First-principles data

DFT (r2SCAN) predicts that lithium vanadium hydride (LiVH₃) (space group R3̄c, no. 167) has an energy by which FM order is favored over the best competing order of -280 meV per magnetic atom.
the Bethe-Salpeter equation (on r2SCAN's bands) predicts that PbCl2-type BaF₂ has an Eb^BSE (lowest singlet exciton) of 1.271 eV, an energy spacing from the lowest singlet exciton (S1) to the first nondark one of 13 meV and an E(S1) − E(T1) of 209.9 meV.
DFT-PBE gives CaMg₃ intermetallic (space group Pm3̄m, no. 221) (spin-restricted) an E_form of -0.03 eV/atom.
DFT (r2SCAN) gives Pb₃TeO₄I₂ (space group Amm2, no. 38) a volume of 22.8 A^3/atom.
HSEsol gives La₃SbSe₃ (space group R3c, no. 161) a volume of 27.2 A^3/atom.
Experimentally, MoO3 (Pnma) has a band gap of 2.9 eV. GW (G0W0@HSE06) predicts that MoO3 (space group P4/nmm) (start: HSE06) has a theoretical energy band gap of 1.01 eV.
DFT (r2SCAN) gives thulium aluminum silicide (Tm₅Al₂Si) (space group Cmcm, no. 63) a mass density of 7.73 g/cc, an E_compound − E_competing phases of 32 meV atom⁻¹ and a DOS at EF of 0.84 per eV per atom.
DFT (r2SCAN) predicts that U4MoSi3 (space group I4/mcm) has an E_form of -0.37 eV/atom.
DFT (r2SCAN) predicts that lanthanum aluminum germanide (La₂AlGe₂) (space group Cmcm, no. 63) (remark: the magnetic order is undecided) has a magnetic moment per atom of 0.12 μB per atom.
r2SCAN+rVV10 gives potassium thallium chloride (KTlCl₂) (space group P4/mmm, no. 123) an E_form of -1.73 eV/atom.
r2SCAN+U predicts that CoV2O5F2 (space group Pnc2) has a mass density of 3.43 g/cc and an E_compound − E_competing phases of 72 meV atom⁻¹.
Experiment gives CsSb (P212121) a density of 4.58 g/cm³ (X-ray). r2SCAN+D3 gives cesium antimonide (CsSb) (space group P2₁2₁2₁, no. 19) a mass density of 4.53 g/cc and an E_compound − E_competing phases of -43 meV atom⁻¹.
DFT (r2SCAN) predicts that Li2BaSe2 (space group I4/mmm) has an E_form of -1.78 eV/atom.
HSE06 under pressure (with r2SCAN+rVV10's cells and pressures) predicts that RbNaS (space group P4/nmm) has a derivative of the HSE06 energy gap with respect to ln V of -4.21 eV and a HSE06 volume deformation potential of the minimum direct band gap of -4.55 eV.
r2SCAN+U gives iron tantalum oxide (FeTaO₄) (space group I4₁md, no. 109) a magnetic moment per atom of 0.00 μB per atom.
DFT (r2SCAN) gives zirconium vanadium nickel boride (ZrVNiB₆) (space group Pmma, no. 51) a magnetic moment per atom of 0.00 μB per atom.
DFT (r2SCAN) gives ordered Mg₀.₇₅Cd₀.₂₅S (space group Pmn2₁, no. 31) an ε_elec from r2SCAN of 4.11.
r2SCAN+rVV10 predicts that cesium silver tantalum selenide (Cs₂AgTaSe₄) (space group Imm2, no. 44) has a magnetic moment per atom of 0.00 μB per atom.
In the lab, Cs2SnI6 (Fm-3m) shows a volume of 43.67 Å³/atom (293 K, diffraction). DFT (r2SCAN) gives vacancy-ordered double perovskite Cs₂SnI₆ a volume of 46.1 A^3/atom.
DFT (r2SCAN) gives YCoNi4 (space group Pmc21) a mass density of 7.90 g/cc, an E_compound − E_competing phases of 51 meV atom⁻¹, an atomization energy per atom of 4.79 eV/atom and a DOS at EF of 0.81 per eV per atom.
DFT (r2SCAN) predicts that Cu₂Mn₂GeS₅ (space group C2, no. 5) has a largest altermagnetic splitting between spin-up and spin-down bands of 0.16 eV, an average AM spin splitting of 0.034 eV and an energy by which the lowest altermagnetic ordering is favored over its best non-AM competitor of 4.6 meV per magnetic atom.
DFT-PBE gives silver gold indium iodide (AgAu₂InI₆) (space group I4̄, no. 82) a magnetic moment per atom of 0.00 μB per atom.
r2SCAN+U gives lithium manganese niobium oxide (Li₂Mn₃NbO₈) (space group C2/m, no. 12) a volume of 10.9 A^3/atom.
r2SCAN+rVV10 gives radium bismuth iodide (Ra₂BiI) (space group Amm2, no. 38) a magnetic moment per atom of 0.00 μB per atom.
DFT (r2SCAN) predicts that titanium tin antimonide (TiSnSb) (space group Fddd, no. 70) has a shear modulus G of 33 GPa and a Young's modulus of elasticity of 89 GPa.
DFT-PBE predicts that NiPdPt intermetallic (space group P6₃mc, no. 186) has a volume of 14.2 A^3/atom.
DFT (r2SCAN) gives yttrium nickel silicide (YNiSi₂) (space group Immm, no. 71) an E_form of -0.78 eV/atom.
DFT (r2SCAN) predicts that Re4Os3Ir3Al10 (space group P4mm) has an E_form of -0.62 eV/atom.
rev-vdW-DF2 predicts that CaSbS₂Br (space group C2/m, no. 12) has an E_form of -1.24 eV/atom.
DFT (r2SCAN) predicts that Hf₉Nb₃Re₂ intermetallic (space group P6₃/mmc, no. 194) has a volume of 20.6 A^3/atom.
DFT (r2SCAN) predicts that HfNb3Ge (space group I4/mmm) has an E_form of -0.35 eV/atom.
DFT (r2SCAN) predicts that Mg₅Ni₃Zn₂ intermetallic (space group Cmcm, no. 63) has a volume of 15.7 A^3/atom.